Computed values

Zn₂Sn₂As₃P (#5) by r2SCAN+rVV10 (remark: without LO-TO splitting) → highest Γ-point phonon frequency 327 1/cm
SrLaAuTe₂S (#63) by r2SCAN+rVV10 (remark: has imaginary modes; without LO-TO splitting) → highest Γ-point phonon frequency 240 1/cm
Eu₄OCl₆ (#186) by r2SCAN+rVV10 (remark: without LO-TO splitting) → highest Γ-point phonon frequency 380 1/cm
CaP₃ (#2) by r²SCAN (remark: without LO-TO splitting) → highest Γ-point phonon frequency 462 1/cm
K2TlBr3 (Immm) by r2SCAN+rVV10 (remark: without LO-TO splitting) → highest Γ-point phonon frequency 131 1/cm
CuCoHfS₄ (#74) by r²SCAN (remark: has imaginary modes; without LO-TO splitting) → highest Γ-point phonon frequency 413 1/cm
orthorhombic BaNb₂O₆ (#20) by r²SCAN (remark: without LO-TO splitting) → highest Γ-point phonon frequency 901 1/cm
Cs₂NaVCl₆ (#225) by r2SCAN+U+rVV10 (remark: without LO-TO splitting) → highest Γ-point phonon frequency 304 1/cm
DyAg(C2O4)(SO4)·H2O (C2/m) by r2SCAN+rVV10 (remark: has imaginary modes; without LO-TO splitting) → highest Γ-point phonon frequency 3740 1/cm
InNbO₄ (#65) by r²SCAN (remark: has imaginary modes; without LO-TO splitting) → highest Γ-point phonon frequency 792 1/cm [measured: InNbO4 (P2/c): highest zone-centre phonon = 817 cm⁻¹ (powder, Raman spectroscopy)]
MnCrVS₄ (#8) by r²SCAN (remark: without LO-TO splitting) → highest Γ-point phonon frequency 361 1/cm
Cs2Li3I5 (C2/m) by r2SCAN+rVV10 (remark: without LO-TO splitting) → highest Γ-point phonon frequency 312 1/cm